Simulation summary

At the r²SCAN+rVV10 level, LiInI in Cmcm shows a volume of 29 Å³ per atom. At the r2SCAN meta-GGA level, LiMg2Au intermetallic in Fm-3m shows a heat of formation of -0.5 eV/atom. According to HSE06 hybrid DFT, BaSrAs2 (barium strontium arsenide) in P-62m has a calculated lowest direct bandgap of 1.29 eV. According to HSE06 hybrid DFT, Ag2BiI5 in I4/m has a calculated E_gap of 1.1 eV. When Ag2BiI5 (alloy, R-3m) is measured, the band gap is 1.82 eV (film, UV-vis absorption). According to r2SCAN meta-GGA, LaCuZn4 in P-6m2 has a line resistivity at 8 nm linewidth and 300 K (square cross-section, r2SCAN) of 28.9 μΩ·cm. At the r2SCAN meta-GGA level, Os2TiAl intermetallic in Fm-3m shows a heat of formation of -0.7 eV/atom. At the phonons alone in r²SCAN, at 300 K level, La2Ga2Br (lanthanum gallium bromide) in P63/mmc shows an electron MFP at 300 K from r²SCAN of 6.0 nm. According to r²SCAN+rVV10, KBiO2 (potassium bismuth oxide) in C2/c has a density of 6.31 g/cm^3 and a cohesion energy of 3.84 eV/atom. At the r2SCAN meta-GGA level, InS in Pnnm shows a density of 4.91 g/cm^3, a decomposition energy ΔE_d (compound minus competing phases) of -37 meV/atom and a cohesion energy of 3.38 eV/atom. In the lab, it shows a density of 5.18 g/cm³. According to PBE+D3, Ba2BiSbI2 in P-4m2 has a volume of 37 Å³ per atom. According to a calculation of effective masses (r²SCAN on HSE06's structure, without spin-orbit coupling), Al3PS3 in Pmm2 has a splitting between the spin-up and spin-down valence band maxima of 0.00 eV. At the r2SCAN meta-GGA level, NaBaScH6 (sodium barium scandium hydride) in F-43m shows a heat of formation of -0.4 eV/atom. According to DFT (PBE), ThPt2Al2 intermetallic in I4/mmm (wavelength: 633, thickness: 10) has a chroma C* of 8, a solar absorptance α_s (flat surface) of 38 %, a visible light transmittance of a film 10 nm thick of 36 %, a hyperbolic window width ΔE of 0.00 eV and an absolute reflectance anisotropy between polarizations at 633 nm of 3 points. According to r2SCAN meta-GGA, RhPb intermetallic in P63/mmc has a net spin moment of 0.0 Bohr magnetons per atom. At the DFT (PBEsol) level, HfSiS in P4/nmm shows a density of 8.16 g/cm^3 and a Fermi-level density of states of 0.14 per eV per atom. According to r2SCAN meta-GGA, Zr6TcBi2 intermetallic in P-62m (remark: the magnetic order is undecided) has a net spin moment of 0.1 Bohr magnetons per atom.